First-principles data

Zr3TiO8 in C222 by LDA+U => calculated bandgap 3.2 eV
(101̄1)-oriented rhombohedral CoAlO₃ surface in #148, 7.9 Å film by PBEsol => E_surf 2.7 J/m2
Sc2InN3, (001) film, about 10 Å thick ({110} on the underlying cubic axes), with Al for the outermost Sc by revPBE => valence band maximum below the vacuum level 4.6 eV
monoclinic Si₃C in #12 by r²SCAN => electronic density of states near the Fermi level (within about 0.4 eV) 0.103 states/eV per atom
trigonal InAlN₂ in #156, v_Al[0] (site 1 of 2), 32-atom cell by r²SCAN0 (remark: doubtful) => calculated width of the largest electronic gap close to EF 1.494 eV [experiment: Al0.5In0.5N (alloy, wurtzite, P63mc): optical gap 2.56 eV (film, sputtered on sapphire, degenerate n-type 10^20-10^21 cm-3, Burstein-Moss shifted)]
orthorhombic Na₂TeO₃ (disodium tellurite) in #28, (100)-oriented surface, 5.3 Å film by PBE => electron affinity (EA) 1.3 eV
AgGaS₂ (silver thiogallate), film with its surfaces parallel to the (110) planes, about 8 Å thick (on the ordered crystal's own axes) by LDA => calculated bandgap 1.5 eV
TiVO3 in R-3, neutral V vacancy, 40-atom cell by PBE (remark: not the ground state) => mean outward NN displacement Δr around the defect 0.140 angstrom, maximum host-atom displacement 0.158 angstrom
trigonal MgZn₂O₃ in #156, Mgᵢ[0], under +0.75% of biaxial strain in the (0001) plane ({111} on the underlying cubic axes), 24-atom cell, from the pure elements by MACE-MPA-0+D3(BJ) (machine-learned potential) => ΔEf 1.1 eV
trigonal Ga₅AlN₆ in #157, C_N (site 3 of 3), 5.56% C by BLYP (remark: doubtful: the moment doesn't fit the electron count, so bands are partly filled on this k-mesh) => total magnetic moment per cell 0.850 Bohr magnetons, largest single-site spin moment (m_max) 0.177 Bohr magnetons
(110)-oriented orthorhombic SrCa₂F₆ surface in #71, 13.0 Å film by HSE06@PBE => calculated bandgap 8.5 eV
trigonal WMoSeTe₃ in #156, Bi_Te (site 1 of 3), 1 in 12 by rev-vdW-DF2 => unit cell dimension a 3.469 angstrom, unit-cell parameter c 13.86 angstrom, average bond length at the dopant site (3 nearest neighbors) 2.871 angstrom, ΔV_atom/V_atom 0.013 %
(101̄0)-oriented alpha-tantalum hemicarbide surface, 13.4 Å film by PBEsol => electron work function 3.7 eV
hcp Sr in P63/mmc by r²SCAN => average volume per atom 57 Å³ per atom [experiment: Sr (Fm-3m): volume 56.32 Å³/atom (diffraction)]
SiSn in R-3m, neutral Si vacancy (next to 4 Sn), 32-atom cell, Si-rich by AM05 (remark: doubtful: it includes the strain energy of another functional's geometry) => ΔEf 1.3 eV
titania (anatase) by HSE06 => calculated bandgap 3.5 eV [experiment: band gap 3.23 eV (anatase)]